PBEsol+D3(BJ) gives wurtzite aluminum nitride (under +3% shear between [1-100] and [11-20]) an energy difference ΔE with respect to the unstrained lattice of 3.398 meV per atom and a stress in shear of 3.486 GPa.
DFT-r2SCAN predicts that α-Zr2N2S ([0001] axis strained uniaxially by -0.8%) has an a-axis length of 3.626 Å, a lattice constant c of 6.387 Å, a density ρ of 5.538 g cm⁻³, a mean NN distance of 2.276 Å, a shortest bond length from Zr to its first coordination sphere of 2.140 Å and a longest Zr–neighbour distance in the first coordination sphere of 2.166 Å. When unstrained Zr2N2S (P-3m1) is measured, a = 3.605, c = 6.412 Å (diffraction).
PET-MAD-S 1.6 (machine-learned potential) predicts that Ca8Cd3Ag (space group P422) has a lowest zone-centre optic mode frequency (negative when imaginary) of 28.74 1/cm.
DFT-PBEsol gives SrRhZn (space group P4/nmm) an in-plane ρλ product of 12.19 10⁻¹⁶ Ω m², a ρ_0λ along c of 32.36 10⁻¹⁶ Ω m², a Poisson's ratio ν_H in the Hill approximation of 0.306, a v_L (polycrystal) of 3.465 km/s, a polycrystalline transverse sound velocity of 1.833 km/s and an elastic Debye temperature θ_D of 219.5 K.
DFT-PBEsol gives Zr4Ti3VAs4 (space group C2/m) a bulk modulus K of 154 GPa.
DFT-HSE06 predicts that Cu2B2Te3S (space group C2) has a computed minimum direct band gap of 1.627 eV and a harmonic mean of the directional hole effective masses of 0.236 m₀.
SevenNet-0+D3(BJ) (machine-learned potential) predicts that LuGeTe3 (space group P-31m) has a bulk modulus K of 30 GPa.
DFT-HSE06 predicts that In2Al2P3As (space group P-4m2) ([110] axis strained uniaxially by +3%) has an a-axis length of 4.094 Å, a lattice constant c of 11.36 Å, a density ρ of 3.939 g cm⁻³, a mean NN distance of 2.469 Å, a shortest bond length from Al to its first coordination sphere of 2.409 Å and a longest Al–neighbour distance in the first coordination sphere of 2.418 Å.
DFT-HSE06 predicts that YGdAl4 (space group F-43m) has a formation enthalpy of -0.58 eV per atom.
PBEsol on HSE06 bands with spin–orbit coupling predicts that platinum disulfide (space group P6_3mc) has a directionally averaged electron mobility at 300 K of 562.4 cm²/Vs, a basal-plane component of the electron mobility tensor at 300 K of 588.6 cm²/Vs, an electron mobility parallel to c at 300 K of 509.8 cm²/Vs, a 300 K electron mobility averaged within the strain plane of 588.6 cm²/Vs, an electron drift mobility at 300 K, perpendicular to the strain plane of 509.8 cm²/Vs and a directionally averaged hole mobility at 300 K of 41.56 cm²/Vs.
SevenNet-l3i5 (machine-learned potential) predicts that TiTa2W (space group P4/mmm) (remark: without LO-TO splitting) has a highest Γ-point phonon frequency of 250 1/cm.
DFT-r2SCAN gives Au5Al (space group Cmmm) a formation enthalpy of -0.14 eV per atom.